First-principles data

Formula, Symmetry, expt., Functional, Cell volume per atom [Å³ per atom]
C12H9BrCl2N2O4, P-1, -, r2SCAN+rVV10, 11.7
Ca3Au9Sb2, Immm, -, r²SCAN, 22.0
TlPbSeCl, R3m, -, r2SCAN+rVV10, 30.7
BaSrRu2O8, R-3, -, r²SCAN, 16.3
HfO2, C2/m, HfO2 (P21/c): volume = 11.53 Å³/atom (diffraction), r²SCAN, 14.5
Fe2CrO4, P41, -, r2SCAN+U, 10.6
Pd8Ga2P, C2/m, -, r²SCAN, 14.8
Y2CoZn, Amm2, -, r²SCAN, 22.0
Sr3La, P63/mmc, -, r²SCAN, 50.9
K3TlAs2, Ibam, -, r2SCAN+rVV10, 33.7
TaP2O7, P21, -, r²SCAN, 14.0
Ba2Mg4InGe3, P-4m2, -, r²SCAN, 25.7